First-principles data

- SrAl2PbO6 (Imm2): GGA-PBE (remark: doubtful: the gap is so narrow that the bands may be inverted) harmonic average of the effective mass of holes over crystal directions 1.155 m₀
- trigonal ZnSiCS (P3m1): GGA-PBEsol harmonic average of the effective mass of holes over crystal directions 0.553 m₀, Hill shear modulus 85.33 GPa, Young's modulus (Voigt–Reuss–Hill average) 211.9 GPa, second-order elastic constant C11 259.2 GPa, second-order elastic constant C12 74.14 GPa
- wurtzite ZnS (P63mc), +0.75% biaxial strain in the (10-10) plane: SCAN harmonic average of the effective mass of holes over crystal directions 0.514 m₀, strain energy 0.804 meV atom⁻¹, mean in-plane stress σ_∥ (positive = tensile) 1.140 GPa [lab value: unstrained ZnS (P63mc): hole mass 0.49 m_e (in the basal plane, top)]
- rhombohedral CrCoO3 (R3c): GGA-PBE (remark: not the ground state) harmonic average of the effective mass of holes over crystal directions 3.511 m₀, maximum site-projected spin moment 2.547 μB
- orthorhombic Cs2Pt3S2Se2 (Fmm2), +2% biaxial strain in the (001) plane: GGA-PBEsol harmonic average of the effective mass of holes over crystal directions 0.922 m₀, strain energy 5.486 meV atom⁻¹, mean in-plane stress σ_∥ (positive = tensile) 1.619 GPa
- orthorhombic CuGaCl4 (Cmmm), at 8 GPa: GGA-PBEsol (remark: doubtful) harmonic average of the effective mass of holes over crystal directions 1.852 m₀
- trigonal In3Al2BN6 (P31m): GGA-PBEsol harmonic average of the effective mass of holes over crystal directions 0.381 m₀
- trigonal ordered Cd0.5Zn0.5Te (P3m1), -2% uniaxial strain along [11-20]: r²SCAN harmonic average of the effective mass of holes over crystal directions 0.255 m₀
- WMoSe4 (C2/m), -4.5% uniaxial strain along [010], other dimensions held: PBE+D3(BJ) (remark: doubtful) harmonic average of the effective mass of holes over crystal directions 1.013 m₀
- Ba2PbSn3O9 (P4/mmm), +3% uniaxial strain along [100]: GGA-PBE (remark: doubtful) harmonic average of the effective mass of holes over crystal directions 1.163 m₀
- orthorhombic Ge2ZrHfO6 (Amm2): r²SCAN harmonic average of the effective mass of holes over crystal directions 0.804 m₀
- Sn3GeSi2N8 (Pm), +1.6% biaxial strain in the (010) plane: GGA-PBE (remark: doubtful) harmonic average of the effective mass of holes over crystal directions 6.448 m₀
- TiSi3C4 (P3m1), -4.5% uniaxial strain along [11-20], other dimensions held: GFN1-xTB (tight binding) harmonic average of the effective mass of holes over crystal directions 1.278 m₀, strain energy 27.30 meV atom⁻¹, longitudinal stress in uniaxial tension (+) or compression (−) -17.71 GPa
- WMoO6, sheet, +1.5% uniaxial strain along a shortest lattice vector, other dimensions held: GGA-PBE harmonic average of the effective mass of holes over crystal directions 1.229 m₀, strain energy 1.609 meV atom⁻¹, uniaxial stress (tension positive) 2.521 N/m
- Li2AgF3 (C2/m): BLYP (remark: doubtful: it relaxed to a cell whose proportions differ from the given one's by over 8%) harmonic average of the effective mass of holes over crystal directions 3.106 m₀
- monoclinic Li5ZrP3 (C2/c): GGA-PBE (remark: doubtful) harmonic average of the effective mass of holes over crystal directions 0.581 m₀
- BaNbAsO6 (P312): GGA-PBE harmonic average of the effective mass of holes over crystal directions 1.589 m₀, Hill shear modulus 37.91 GPa, Young's modulus (Voigt–Reuss–Hill average) 100.2 GPa, second-order elastic constant C11 200.4 GPa, second-order elastic constant C12 105.0 GPa
- rhombohedral KGeI3 (R3m): GGA-PBEsol harmonic average of the effective mass of holes over crystal directions 0.057 m₀
- rock-salt SrSe (Fm-3m), +2.4% uniaxial strain along [001]: GGA-PBEsol harmonic average of the effective mass of holes over crystal directions 0.406 m₀, strain energy 4.846 meV atom⁻¹, longitudinal stress in uniaxial tension (+) or compression (−) 2.125 GPa
- rhombohedral Al6WO12 (R-3): GGA-PBEsol (remark: doubtful) harmonic average of the effective mass of holes over crystal directions 0.988 m₀
- trigonal CuAsPCl (P3m1): LDA (remark: doubtful: the gap is so narrow that the bands may be inverted) harmonic average of the effective mass of holes over crystal directions 0.583 m₀
- cubic BaSnO3, -1% uniaxial strain along [001]: PBE+SOC (remark: doubtful) harmonic average of the effective mass of holes over crystal directions 0.979 m₀
- cubic LaAlO3 (Pm-3m), +1% biaxial strain in the (111) plane: r²SCAN (remark: doubtful) harmonic average of the effective mass of holes over crystal directions 0.926 m₀
- orthorhombic ordered MoS0.5Se1.5 (Imm2), -1% biaxial strain in the (010) plane: LDA harmonic average of the effective mass of holes over crystal directions 0.900 m₀, strain energy 2.857 meV atom⁻¹, mean in-plane stress σ_∥ (positive = tensile) -2.490 GPa
- B-Ta2O5, -1.2% biaxial strain in the (001) plane: r²SCAN (remark: doubtful) harmonic average of the effective mass of holes over crystal directions 3.487 m₀
- monoclinic WSTe (Cm), -1.6% uniaxial strain along [100]: PBE+D3(BJ) harmonic average of the effective mass of holes over crystal directions 0.995 m₀, strain energy 0.811 meV atom⁻¹, longitudinal stress in uniaxial tension (+) or compression (−) -0.784 GPa
- rhombohedral YAlO3 (R32): LDA (remark: doubtful) harmonic average of the effective mass of holes over crystal directions 1.652 m₀
- trigonal GeSi5 (P3m1), +2% biaxial strain in the (0001) plane: GFN1-xTB (tight binding) harmonic average of the effective mass of holes over crystal directions 0.346 m₀, strain energy 9.437 meV atom⁻¹, mean in-plane stress σ_∥ (positive = tensile) 3.234 GPa
- Tl3ClBr2 (P-6m2), +1.2% biaxial strain in the (0001) plane: GGA-PBEsol harmonic average of the effective mass of holes over crystal directions 0.430 m₀
- rhombohedral PbZnS2 (R-3m): LAK harmonic average of the effective mass of holes over crystal directions 0.409 m₀
- tetragonal LaBiGa2O6 (P4/mmm): mBJ (remark: doubtful) harmonic average of the effective mass of holes over crystal directions 1.436 m₀
- Al2ZrO5 (Cmcm), +2.25% shear strain between [100] and [001]: GGA-PBEsol harmonic average of the effective mass of holes over crystal directions 1.129 m₀, strain energy 1.828 meV atom⁻¹, shear component of the stress tensor 2.329 GPa